Computed values

Formula; Symmetry; lab value; Theory; Cell volume per atom [Å3/atom]
Be2TeSe; Cm; -; PET-OMat-S (machine-learned potential); 19.9
HfSnO4; P2_1/c; -; r2SCAN; 12.3
AuGaAl; R-3m; -; PBEsol; 18.4
Hf2TiCN2; I4mm; -; PET-OMat-S (machine-learned potential); 11.4
TiCuAl2; Pmn2_1; -; PBEsol; 14.5
W3Mo; R-3m; -; PBE; 16.1
AlHf2NbO8; I-4; -; r2SCAN; 10.4
Cs2SnBr2I4; I4/mmm; -; PET-OMat-S (machine-learned potential); 46.1
Li4SO; P4/mmm; -; PBE; 11.7
Sn3CSi12; P3m1; -; MACE-MPA-0 (machine-learned potential); 21.3
rhombohedral Al4C3; -; volume = 11.42 Å³/atom (diffraction); PBE; 11.7
In6Se5S; Cm; -; r2SCAN+D3(BJ); 29.0